When Ca3Ag3As2P [P-6] is calculated with r2SCAN, the maximum phonon frequency at Γ (simulation cell) is 249.6 cm⁻¹ and the ΔE_mix vs. P-62m CaAgP and P-62m CaAgAs is 0.662 meV atom⁻¹.
When Si4Ge2CSn [Cm, monoclinic] is calculated with MACE-MPA-0 (machine-learned potential), the bulk modulus is 75 GPa.
When a neutral S vacancy (site 4 of 8) in Al4GeSiS10 [Pmn21] (32-atom cell, from the pure elements) is calculated with PBEsol (remark: doubtful: it includes the strain energy of another functional's geometry), the formation energy is 0.92 eV.
When the (11-20) surface of AlBN2 [P3m1] (7.1 Å film) is calculated with r²SCAN+rVV10, the theoretical E_gap is 2.91 eV.
We ran PBEsol on a (010)-oriented ordered Cd0.6Zn0.4S surface [Cm, monoclinic] (5.9 Å thick layer) and found that its valence band maximum below the vacuum level is 5.89 eV.
We ran PET-MAD-S 1.6 (machine-learned potential) on the V_O× defect in alpha-SnO (Sn-rich limit, 32-atom supercell) (remark: doubtful: it includes the strain energy of another functional's geometry) and found that its formation energy is 1.85 eV.
When a (110)-oriented CoNiAl2 surface [P4/mmm, tetragonal] (8.2 Å thick layer) is calculated with LDA, the workfunction is 4.93 eV.
We ran PBEsol on a (100)-oriented CoNiSi4 surface [P4/nmm, tetragonal] (7.5 Å thick layer) and found that its average distance from each atom to its closest neighbor is 2.299 Å, its slab thickness d between the centres of the outermost atoms is 5.801 Å and its shortest interatomic distance is 2.256 Å.
When a (101)-oriented Sm2O2Te surface [I4/mmm, tetragonal] (3.8 Å thick layer) is calculated with r2SCAN, the CBM depth below vacuum is 3.60 eV.
We ran HSE06 on Cs4SnS4 [P-43m, cubic] and found that its theoretical E_gap is 3.52 eV.
When Ba3Sr3GaBiO2 [P-4m2, tetragonal] is calculated with BLYP, the electronic density of states near the Fermi level (within about 0.4 eV) is 0.305 states/eV per atom.
We ran PBEsol on the (11-20) surface of WC-type VN [P-6m2] (6.8 Å film) and found that its average distance from each atom to its closest neighbor is 1.968 Å, its slab thickness d between the centres of the outermost atoms is 5.215 Å and its shortest interatomic distance is 1.887 Å.
We ran RPBE on Ga substituting for Ti in Ba2ZrTiO6 [Amm2] (1 in 4) (remark: doubtful) and found that its net spin magnetization integrated over the cell is 0.350 Bohr magnetons and its highest spin moment of any atom is 0.040 Bohr magnetons.
We ran r2SCAN on a (001)-oriented Cu surface [Fm-3m, cubic] (19.6 Å thick layer) and found that its electronic density of states near the Fermi level (within about 0.2 eV) is 0.308 states/eV per atom.
When the (11-20) surface of NiZnSe2 [R-3m] (7.2 Å film) is calculated with MACE-MPA-0 (machine-learned potential), the γ_surf is 0.47 J/m².
We ran LDA on hieratite (K2SiF6) and found that its E_f is -3.38 eV atom⁻¹. As measured, it has a formation enthalpy of -2956 kJ/mol (298 K).
We ran vdW-DF-C09 on a (100)-oriented ordered Hf0.5Zr0.5As2 surface [Pmn21, orthorhombic] (3.7 Å thick layer) and found that its workfunction is 4.42 eV.
When ordered W0.5Mo0.5C [P-6m2, hexagonal] is calculated with PBEsol, the E_f is -0.24 eV atom⁻¹.
We ran r2SCAN on the Zn_Ga defect (site 2 of 2) in ordered Ga0.4Al0.6As [Cm, monoclinic] (site fraction 1/6) and found that its unit-cell parameter a is 6.950 Å, its b-axis lattice constant is 4.016 Å, its c-axis length is 16.49 Å, its mean distance between the dopant and its 4 nearest neighbours is 2.447 Å and its volumetric strain based on volume per atom is -0.182 %.
When a (110)-oriented NaCl-type RbH surface (8.4 Å thick layer) is calculated with r²SCAN+rVV10, the valence band maximum below the vacuum level is 3.31 eV.
When the (11-20) surface of HfZr [P-6m2] (9.5 Å film) is calculated with PET-OMat-S (machine-learned potential), the γ_surf is 1.75 J/m².
We ran PBE on a (11-20)-oriented ordered LiCl0.75Br0.25 surface [R-3m, rhombohedral] (7.4 Å thick layer) and found that its CBM depth below vacuum is 1.83 eV.
We ran r2SCAN on a 2D form of CdI2-type FeI2 (layer number N = 1) (remark: not the ground state) and found that its magnetization M is 1.33 Bohr magnetons per atom.
We ran HSE06+D3(BJ) on GaAlO3 [R3m, rhombohedral] and found that its theoretical direct band gap is 3.617 eV. When GaAlO3 (alloy, R-3c) is measured, the band gap is 6.45 eV (film, XPS energy-loss onset).
When NiPS3 [C2/m] is calculated with vdW-DF2, the highest spin moment of any atom is 1.164 Bohr magnetons. Experiment gives it an ordered moment of 1.05 μB (monoclinic layered honeycomb, for Ni, quoted from earlier experiment).
We ran rev-vdW-DF2 on a 2D form of GeS [R3m, rhombohedral] (2 layers thick) (remark: doubtful) and found that its valence band maximum below the vacuum level is 6.45 eV. Experimentally, GeS (orthorhombic layered, Pnma) has an ionisation energy of 5.74 eV (XPS).
We ran PBE+D3(BJ) on the Sb_Se defect (site 5 of 5) in CuBi2LaSe5 [P3m1, trigonal] (site fraction 1/20) (remark: doubtful) and found that its net spin magnetization integrated over the cell is 0.241 Bohr magnetons and its highest spin moment of any atom is 0.024 Bohr magnetons.
When the V_Se× defect (site 1 of 3) in a sheet of TaSn2S3Se3 (calculated in a cell of 27 atoms) is calculated with PBE, the z_max − z_min of the atomic positions is 3.537 Å, the mean radial shift ⟨Δr⟩ of the defect's first neighbours (negative if inward) is 0.051 Å and the displacement d_max of the most displaced host atom is 0.663 Å.
We ran PBEsol on a (001)-oriented rock-salt ZrN surface [Fm-3m, cubic] (9.1 Å thick layer) and found that its γ_surf is 1.66 J/m².
When Al5InAs6 [Cm, monoclinic] is calculated with r2SCAN (remark: doubtful: it includes the strain energy of another functional's geometry), the E_f is -0.59 eV atom⁻¹.
We ran rSCAN on the V_Na× defect in NaAlSi [P4/nmm, tetragonal] (calculated in a cell of 24 atoms) and found that its electronic density of states near the Fermi level (within about 0.4 eV) is 0.182 states/eV per atom.
When a (100)-oriented orthorhombic LaScO3 surface (11.5 Å thick layer) is calculated with PBE, the CBM depth below vacuum is 1.73 eV.